{"formula": "LiZnBO3", "sg": "P-1", "case": "V(O) (q = 0) (site 5 of 6), 48-atom cell", "xc": "DFT-HSE06", "calculated widest gap near the Fermi level [eV]": 4.333, "calculated gap between filled and empty levels [eV]": 4.333}
{"formula": "ordered Ba0.5Sr0.5Al2O4", "sg": "P-31m", "case": "Sr(i) (q = 0), 42-atom cell", "xc": "DFT-HSE06", "calculated widest gap near the Fermi level [eV]": 5.475, "calculated gap between filled and empty levels [eV]": 0.691}
{"formula": "indium gallium phosphide (In2GaP3)", "sg": "Pmn21", "case": "Si(Ga), 1 in 4", "xc": "DFT-HSE06", "calculated widest gap near the Fermi level [eV]": 1.172, "calculated gap between filled and empty levels [eV]": 0.000}
{"formula": "Zn3SSeTe", "sg": "Imm2", "case": "V(Se) (q = 0), 30-atom cell", "xc": "DFT-r2SCAN", "calculated widest gap near the Fermi level [eV]": 1.680, "calculated gap between filled and empty levels [eV]": 1.680}
{"formula": "ordered In0.2Ga0.8As0.4Sb0.6", "sg": "I-4m2", "case": "Te(Sb) (next to 4 Ga), 1 in 15", "xc": "DFT-HSE06", "calculated widest gap near the Fermi level [eV]": 0.293, "calculated gap between filled and empty levels [eV]": 0.000}
{"formula": "beta-CaB2H8", "sg": "P42/m", "case": "Al(B), 1 in 8", "xc": "r²SCAN-L", "calculated widest gap near the Fermi level [eV]": 4.842, "calculated gap between filled and empty levels [eV]": 4.842}
{"formula": "silicon(IV) oxide", "sg": "P1", "case": "Sn(Si) (site 1 of 4), 1 in 16", "xc": "DFT-r2SCAN", "calculated widest gap near the Fermi level [eV]": 5.051, "calculated gap between filled and empty levels [eV]": 5.051, "observed": "undoped SiO2 (amorphous, fused silica): band gap = 9.0 eV (298 K)"}
{"formula": "wurtz-stannite MgCu2SiSe4", "case": "Hg(Cu), 1 in 8", "xc": "HLE17", "calculated widest gap near the Fermi level [eV]": 0.924, "calculated gap between filled and empty levels [eV]": 0.000}
{"formula": "indium tin telluride (In2SnTe)", "sg": "I-42d", "case": "V(In) (q = 0), 32-atom cell", "xc": "DFT-HSE06", "calculated widest gap near the Fermi level [eV]": 0.363, "calculated gap between filled and empty levels [eV]": 0.000}
{"formula": "ordered Ge0.2Si0.8C", "sg": "C2", "xc": "DFT-PBEsol", "calculated widest gap near the Fermi level [eV]": 0.663, "calculated gap between filled and empty levels [eV]": 0.663}
{"formula": "thallium chromium iron fluoride (Tl2CrFeF6)", "sg": "I4/mmm", "case": "Zn(Tl), 1 in 6", "xc": "MS1", "calculated widest gap near the Fermi level [eV]": 0.497, "calculated gap between filled and empty levels [eV]": 0.000}
{"formula": "TlSbP2S6", "sg": "P21", "case": "Br(S) (site 4 of 6), 1 in 24", "xc": "DFT (LDA)", "calculated widest gap near the Fermi level [eV]": 1.284, "calculated gap between filled and empty levels [eV]": 0.000, "observed": "undoped TlSbP2S6 (P21): band gap = 2.34 eV (powder, diffuse reflectance)"}
{"formula": "ordered Cd0.75Zn0.25Se0.25Te0.75", "sg": "Pm", "case": "Se(Te) (q = 0) (next to 3 Cd and 1 Zn), 32-atom cell", "xc": "DFT-HSE06", "calculated widest gap near the Fermi level [eV]": 1.502, "calculated gap between filled and empty levels [eV]": 1.502}
{"formula": "zinc-blende ZnS", "sg": "F-43m", "case": "Au(Zn), 12.5% Au", "xc": "DFT (LDA)", "calculated widest gap near the Fermi level [eV]": 1.145, "calculated gap between filled and empty levels [eV]": 0.000, "observed": "undoped ZnS (F-43m): band gap = 3.7 eV (295 K, optical transmission)"}
{"formula": "phenacite-type trigermanium tetranitride", "case": "Mn(Ge), 1 in 18", "xc": "MS0", "calculated widest gap near the Fermi level [eV]": 0.858, "calculated gap between filled and empty levels [eV]": 0.858}
{"formula": "calcium tin nitride (CaSnN2)", "sg": "I-42d", "case": "Ca(i) (q = 0), 32-atom cell", "xc": "DFT-HSE06", "calculated widest gap near the Fermi level [eV]": 1.717, "calculated gap between filled and empty levels [eV]": 1.717, "observed": "undoped CaSnN2 (R-3m): band gap = 2.3 eV (UV-vis diffuse reflectance)"}